Calculated properties

tetragonal Mn2CoIn (space group P4mm)
functional: HSE06
remark: doubtful: it relaxed to a cell whose proportions differ from the given one's by over 8%
theoretical bandgap: 0.00 eV

cubic CsSrIrH6 (space group F-43m)
functional: DD-r2SCANH
theoretical Eg^dir: 5.606 eV

monoclinic BaAg2SnS2Te2 (space group C2)
functional: PET-MAD-S 1.6 (machine-learned potential)
E_f: -0.78 eV per atom

tetragonal NbMoCr2C2 (space group P4mm)
functional: PBEsol
mean density of states in a window of roughly ±0.4 eV centred on EF: 0.652 states/eV per atom

hexagonal W2P3 (space group P-6m2)
functional: vdW-DF
atomic volume: 16.6 A^3/atom

tetragonal ordered Hf0.5Zr0.5O2 (space group P-4m2)
functional: vdW-DF3-opt2
atomic volume: 11.2 A^3/atom

RbGaSbH (space group P3m1)
functional: r²SCAN
hole effective mass (harmonic mean over directions): 0.135 m_e

orthorhombic MnFe (space group Cmmm)
functional: r²SCAN
remark: doubtful; without LO-TO splitting
top zone-centre optical mode: 276 cm^-1

triclinic Al5Ge3 (space group P1)
functional: PBEsol
E_f: 0.13 eV per atom

rhombohedral BSiAsN4 (space group R3)
functional: MACE-MPA-0 (machine-learned potential)
bulk modulus B0: 124 GPa

Cd5S3SeTe (space group R3m)
functional: Stillinger-Weber (force field)
atomic volume: 27.0 A^3/atom

Sr2GaSbO6 (space group I4/m)
functional: r²SCAN
theoretical bandgap: 2.25 eV
experiment: band gap 3.83 eV (B-site ordered tetragonal double perovskite, powder, 300 K, diffuse reflectance)

monoclinic nickel tungstate (space group P2/c), -1.5% biaxial strain in the (100) plane
functional: PBEsol
remark: not the ground state; without LO-TO splitting
top zone-centre optical mode: 834 cm^-1
experiment: unstrained NiWO4 (monoclinic wolframite, P2/c): highest zone-centre phonon 892 cm⁻¹ (single crystal, 300 K, polarized Raman scattering)

cubic ScAgNiSn (space group F-43m)
functional: PBEsol
lowest ω_opt(Γ) (< 0 if imaginary): 91.42 cm^-1
electron-phonon mass enhancement parameter λ: 0.439
electronic MFP λe (T = 300 K): 4.647 nm

orthorhombic Ti3MoIr2 (space group Cmmm), +1% biaxial strain in the (001) plane, other dimensions held
functional: r2SCAN+SOC
mean density of states in a window of roughly ±0.2 eV centred on EF: 0.359 states/eV per atom
E(ε) − E(0): 4.775 meV atom⁻¹
direction-averaged in-plane stress σip (positive for tension): 5.076 GPa

monoclinic ordered MgSe0.75Te0.25 (space group Cm), -1% uniaxial strain along [010]
functional: PBEsol
theoretical Eg^dir: 1.881 eV

trigonal TiVS2Se2 (space group P-3m1)
functional: HSE06+D3(BJ)
theoretical bandgap: 0.00 eV

tetragonal ordered AlAs0.25Sb0.75 (space group I-42m)
functional: PET-OMat-S (machine-learned potential)
elastic constant C44: 39.66 GPa
frequency of the highest optical mode at Γ in the computed cell: 339.2 cm^-1
ν_VRH: 0.255
Vickers hardness (empirical model): 4.618 GPa
vL (polycrystal): 4.817 km s⁻¹
transverse elastic wave velocity in the polycrystal: 2.764 km s⁻¹

triclinic ordered Si0.5Ge0.5O2 (space group P1), +1% biaxial strain in the (100) plane
functional: MACE-MPA-0 (machine-learned potential)
atomic volume: 14.3 A^3/atom

Mg3HgTe4 (space group P-43m)
functional: revPBE0
remark: doubtful: it includes the strain energy of another functional's geometry
enthalpy of mixing ΔH_mix from the F-43m end members HgTe and MgTe: 4.831 meV atom⁻¹

orthorhombic YGaTe2 (space group Amm2)
functional: MS-PBEl
electron band mass: 0.09 m_e

tetragonal SrAg2P (space group I-4m2)
functional: LDA
remark: doubtful: it includes the strain energy of another functional's geometry
E_f: -0.39 eV per atom

tetragonal TiCuZn (space group P4mm)
functional: r²SCAN
e-ph resistivity at 300 K (I ∥ ab): 23.10 μΩ cm
phonon-induced electrical resistivity in the c direction at 300 K: 29.90 μΩ cm
electron-phonon mass enhancement parameter λ: 0.629
electronic MFP λe (T = 300 K): 3.808 nm

Mg3Hf2TiIr3Al3 (space group Imm2), +1.5% biaxial strain in the (001) plane, other dimensions held
functional: MACE-MPA-0 (machine-learned potential)
E(ε) − E(0): 7.393 meV atom⁻¹
direction-averaged in-plane stress σip (positive for tension): 4.714 GPa

4H-copper (space group P6_3/mmc)
functional: PBEsol
bulk modulus B0: 166 GPa
experiment: Cu (Fm-3m): bulk modulus 137.8 GPa

MoVS3Se (space group P3m1)
functional: rVV10
E_f: -0.88 eV per atom

1T-NbSe2 (space group P-3m1), +1.5% uniaxial strain along [1-100], other dimensions held
functional: rVV10
average nearest-neighbor distance: 2.643 Å
smallest first-neighbour distance of selenium: 2.643 Å
distance from selenium to the furthest atom in its first coordination sphere: 2.650 Å

zincblende magnesium telluride, -3% biaxial strain in the (111) plane
functional: r²SCAN
atomic volume: 32.5 A^3/atom
experiment: unstrained MgTe (P63mc): volume 32.42 Å³/atom (diffraction)

cubic SrCaAuBi (space group F-43m)
functional: BEEF-vdW
elastic constant C44: 13.39 GPa
ν_VRH: 0.267
vL (polycrystal): 2.899 km s⁻¹
transverse elastic wave velocity in the polycrystal: 1.636 km s⁻¹
θD from the mean sound velocity: 172.5 K

Ba2RuZnN (space group P4/mmm)
functional: SevenNet-l3i5 (machine-learned potential)
remark: doubtful: it relaxed to a cell whose proportions differ from the given one's by over 8%
E_f: -0.18 eV per atom

triclinic KSnS3 (space group P-1), -4.5% biaxial strain in the (001) plane
functional: PBEsol
atomic volume: 26.0 A^3/atom

monoclinic NaY2AgSe4 (space group P2/m)
functional: WC
theoretical bandgap: 1.52 eV